{"compound": "LaO₆Sr₂Ta", "space_group": "R3̄", "method": "DFT-r2SCAN", "volume [Å³ per atom]": 15.2}
{"compound": "B₃Ir₂", "space_group": "P6₃/mmc", "method": "DFT-PBEsol", "bulk modulus [GPa]": 310}
{"compound": "F₆LiRbZn", "space_group": "P312", "system": "uniaxial strain ε = -0.75% along [0001]", "method": "LAK", "remark": "doubtful: the average over energy may be far from the value at the Fermi level itself, and can even change the other way", "density of states within about 0.2 eV of the Fermi level [states/eV per atom]": 1.129}
{"compound": "BaCa₄La₂Ni₂Sr", "space_group": "I4/mmm", "method": "r²SCAN+SOC", "calculated band gap [eV]": 0.00}
{"compound": "GeHfO₄", "space_group": "Cmmm", "system": "+3% isotropic strain within the (001) plane", "method": "DFT-HSE06", "calculated band gap [eV]": 3.26}
{"compound": "La₂MgO₆Ti", "space_group": "P2₁/c", "method": "SOGGA", "calculated band gap [eV]": 3.27}
{"compound": "Hf₂O₆PbSr", "space_group": "Imm2", "method": "DFT-PBEsol", "formation energy [eV per atom]": -3.07}
{"compound": "CGe₃", "space_group": "P6̄m2", "method": "PET-MAD-S 1.6 (machine-learned potential)", "elastic constant C44 [GPa]": 40.69, "Poisson's ratio (Hill average)": 0.247, "longitudinal speed of sound in a polycrystal [km/s]": 5.309, "transverse speed of sound in a polycrystal [km/s]": 3.075, "elastic Debye temperature [K]": 391.2}
{"compound": "Cd₃Se₂Te", "space_group": "P3m1", "system": "-1.5% isotropic strain within the (0001) plane", "method": "DFT-PBEsol", "lowest optical phonon at the zone centre (negative if imaginary) [cm⁻¹]": 18.22}
{"compound": "beta-NaS", "system": "+3% isotropic strain within the (0001) plane", "experiment": "unstrained NaS (R-3m): volume = 26.23 Å³/atom (diffraction)", "method": "DFT (LDA)", "volume [Å³ per atom]": 21.3}
{"compound": "Be₂CuInTe₄", "space_group": "I4̄2m", "method": "DFT-r2SCAN", "density [g/cm³]": 5.562, "mean distance to the nearest neighbour [Å]": 2.539, "lattice constant a [Å]": 5.927, "lattice constant c [Å]": 12.01, "mean distance from the In site to its 4 nearest neighbours [Å]": 2.782}
{"compound": "Ga₃InP₂Sb₂", "space_group": "Amm2", "method": "SevenNet-0 (machine-learned potential)", "remark": "without LO-TO splitting", "highest zone-center phonon frequency [cm⁻¹]": 291}
{"compound": "In2GaSbAs2", "space_group": "I-4m2", "method": "TASK", "mean electron effective mass [electron masses]": 0.03}
{"compound": "PdTeSe", "space_group": "P3m1", "method": "DFT-HSE06", "density of states within about 0.2 eV of the Fermi level [states/eV per atom]": 0.304, "mean Fermi velocity [10⁵ m/s]": 6.381}
{"compound": "WC-type TeZr", "experiment": "volume = 23.63 Å³/atom (diffraction)", "method": "PET-OMAD-S (machine-learned potential)", "volume [Å³ per atom]": 23.4}
{"compound": "Ge₃Pd₃TaTi₂", "space_group": "Amm2", "method": "DFT-HSE06", "formation energy [eV per atom]": -0.70}